DD-RSH-CAM predicts that Li2CaO2 (P-3m1) has a calculated band gap of 8.54 eV.

DFT-HSE06 predicts that Li2PdBr6 (P-31m) has a calculated band gap of 2.01 eV.

r2SCAN+rVV10 predicts that In2Te2Se (Cc) has a calculated band gap of 1.30 eV.

DFT-r2SCAN gives WOBr3 (Immm) a calculated band gap of 0.74 eV.

r2SCAN+rVV10 predicts that Na4CaP2 (R-3m) has a calculated band gap of 1.49 eV.

DFT-r2SCAN gives LiBaCl3 (I4/mcm) a calculated band gap of 4.99 eV.

DFT-HSE06 predicts that double perovskite K2NaAlH6 has a calculated band gap of 3.45 eV.

G0W0 with spin-orbit coupling gives Cs2PoI6 (Fm-3m) a calculated band gap of 2.23 eV.

DFT-HSE06 gives CuZn2GaTe4 (I-4) a calculated band gap of 1.46 eV.

DFT-HSE06 gives monoclinic BaBiO3 (C2/m) a calculated band gap of 0.68 eV.

DFT-HSE06 gives CuSbSe2 (Cmc2_1) a calculated band gap of 0.82 eV. Experiment gives CuSbSe2 (Pnma) an optical gap of 1.04 eV (taken as an indirect gap, at an unstated temperature, by diffuse reflectance, on a powder).

DFT-HSE06 predicts that Sn2SiF8 (C2) has a calculated band gap of 5.85 eV.